Computed values

Formula  Space group  Case  Method  Remark  Result  observed
PbZnSe2  R3m  -  LDA  -  average electron effective mass 0.21 m₀  -
Cd2CuO3  Immm  -0.5% equibiaxial strain in (100)  PET-OMAD-S (machine-learned potential)  -  strain energy per atom 0.618 meV per atom; mean in-plane stress σ∥ (positive = tensile) -1.703 GPa  -
ZrNbSi2  Pmmm  -  PET-OMAD-S (machine-learned potential)  -  lowest optical-branch frequency at the BZ center (negative for an imaginary mode) -86.69 1/cm  -
2H-gallium monoarsenide  -  -  GFN1-xTB (tight binding)  -  V/N 24.1 Å³/atom  GaAs (F-43m): volume = 22.59 Å³/atom (diffraction)
InSbSTe2  R3m  -  PET-OMat-S (machine-learned potential)  -  elastic stiffness constant C11 50.43 GPa; elastic stiffness constant C12 37.02 GPa; elastic stiffness constant C13 9.56 GPa; elastic stiffness constant C33 17.91 GPa; elastic stiffness constant C44 -2.16 GPa  -
YCo6Ni6B6  R-3m  -  GGA-PBE  -  ΔEf -0.38 eV atom⁻¹  -
CuAu-ordered GaAs0.5Sb0.5  -  biaxially strained by +2.4% in the (001) plane, cell otherwise fixed  LDA  -  lowest optical-branch frequency at the BZ center (negative for an imaginary mode) 64.28 1/cm  -
Ga2TiO5  C2/c  +1.6% uniaxial strain parallel to [010]  GGA-PBE  -  calculated direct gap Eg,dir 2.405 eV  -
MgCu2-type CaAl2  -  -  WC  -  DOS within ~0.2 eV of EF 0.478 states/eV per atom  -
ScGe2InTe5  P3m1  -  rSCAN  -  DOS within ~0.2 eV of EF 0.375 states/eV per atom  -
rutile-type silicon(IV) oxide  -  -  HSE06@PBE  -  calculated VBM–CBM gap 7.51 eV  optical gap = 8.75 eV (single crystal, 290 K, optical absorption threshold)
NaScNi4Si2  P-6m2  lattice parameters set to NaLaNi4Si2 values  GGA-PBEsol  -  mean nearest-neighbour distance 2.477 Å; avg. NN distance at the Sc site (14 neighbors) 2.921 Å  -
Cd5S2SeTe2  I-4m2  -  Stillinger-Weber (force field)  -  lowest optical-branch frequency at the BZ center (negative for an imaginary mode) 50.23 1/cm  -
BST 50/50  P4/mmm  -1.5% equibiaxial strain in (110)  GLLB-SC  -  average electron effective mass 0.75 m₀  -
trigonal elemental selenium  P3_121  -1% uniaxial strain parallel to [11-20]  r²SCAN+D3(BJ)  -  average electron effective mass 0.21 m₀  -
WC-type tungsten mononitride  -  +2.4% uniaxial strain parallel to [1-100]  GGA-PBE  without LO-TO splitting  highest-frequency Γ mode without LO–TO splitting 457 1/cm  -